- BaCaHf₂O₆ in P4/mmm: PBE volume 14 Å³ per atom
- BiSbTe3 in Cm: PET-OMat-S+D3(BJ) (machine-learned potential) volume 33 Å³ per atom
- orthorhombic zinc germanium nitride, +1.5% biaxial strain in the (001) plane: HSE06@PBE calculated smallest direct gap 3.038 eV [lab value: unstrained ZnGeN2 (Pna21): band gap 3.42 eV (powder)]
- Cu₄Sn₄AsP₃ in P4̄3m: MACE-MPA-0 (machine-learned potential) (remark: without LO-TO splitting) top optical phonon 174 cm⁻¹
- α-mercuric sulfide: PBE+D3(BJ) (remark: doubtful) mean electron mass 0.70 electron masses [lab value: HgS (β, F-43m): electron mass 0.028 m_e]
- La₂LuAlO₆ in C2/m, +1.6% uniaxial strain along [001]: PBE+D3 mean electron mass 0.88 electron masses
- Rb2K4Cr2O7 in P21/c: PBE+U volume 20 Å³ per atom
- calcite-type ScBO3 in R-3c: r2SCAN energy of formation -3.3 eV per atom
- PdSi in I4/mcm: LAK density of states at the Fermi level 0.225 states/eV per atom
- KF in Fm-3m: GW (G0W0 from PBE) calculated smallest direct gap 10.30 eV [lab value: band gap 10.8 eV (rock salt, mostly low-temperature values)]
- wurtzite ZnO in P63mc, -0.8% uniaxial strain along [1-100]: PBE calculated smallest direct gap 0.728 eV [lab value: unstrained ZnO (wurtzite, P63mc): band gap 3.4 eV (300 K)]
- ordered Cd₀.₂Zn₀.₈Se in I4̄m2, +2.25% shear strain between [110] and [001]: PBEsol mean electron mass 0.08 electron masses
- LaScGa₂O₆ in P4/mmm: SevenNet-0 (machine-learned potential) lowest optical phonon at the zone centre (negative if imaginary) -295.6 cm⁻¹
- ordered Cd₀.₅Hg₀.₅Se in P4̄m2, +1% biaxial strain in the (001) plane: PBE energy relative to the unstrained cell 0.625 meV/atom, mean in-plane stress, positive in tension 0.354 GPa
- Mg₂Co₃Cu₃C₂ in P4̄m2, at 7.5 GPa: SCAN density of states within about 0.2 eV of the Fermi level 0.514 states/eV per atom
- cadmium(II) chloride (CdCl₂) in P6₃mc, on the lattice of CdBr2: PBE+D3(BJ) (remark: without LO-TO splitting) top optical phonon 210 cm⁻¹
- Ga6AlAs7 in R3m, +3% uniaxial strain along [1-100]: GFN1-xTB (tight binding) energy relative to the unstrained cell 5.050 meV/atom, uniaxial stress, positive in tension 2.281 GPa
- ordered ZnS₀.₅Se₀.₅ in Cm: PBEsol volume 21 Å³ per atom
- rutile-type ferrous fluoride, +2% biaxial strain in the (001) plane, other dimensions held: PBE (remark: doubtful: it relaxed to a cell whose proportions differ from the given one's by over 8%) net moment 0.0 μB per atom [lab value: FeF2 (amorphous): saturation moment per atom 1.3 μB (film, approximate; saturated at high field, below 21 K, magnetization)]
- B3 aluminum antimonide: PET-OMat-S (machine-learned potential) shear modulus (Hill average) 28.21 GPa, Young's modulus (Hill average) 71.06 GPa, elastic constant C11 75.05 GPa, elastic constant C12 36.37 GPa, elastic constant C44 36.34 GPa, Poisson's ratio (Hill average) 0.260 [lab value: shear modulus 31.9 GPa, Young's modulus 79.4 GPa (zincblende, isotropic polycrystal average), C11 89.4 GPa (cubic ZnS structure), C12 44.3 GPa (cubic ZnS structure), C44 41.6 GPa (cubic ZnS structure), Poisson's ratio 0.26 (polycrystal, 298 K)]
- BaSrZr2O6 in Fm-3m: PBEsol calculated smallest direct gap 3.221 eV
- FeRhNi₂ in P3m1: PBEsol density of states within about 0.2 eV of the Fermi level 1.563 states/eV per atom, mean Fermi velocity 2.073 10⁵ m/s, spin polarisation near the Fermi level -37.63 %, largest spin moment on one atom 2.686 μB
- InVCSn in P3m1, at 0.5 GPa: LDA net moment 0.1 μB per atom
- CdMgBr₂I₂ in Pmm2, +2.4% shear strain between [010] and [001]: HSE06@PBE calculated band gap 3.2 eV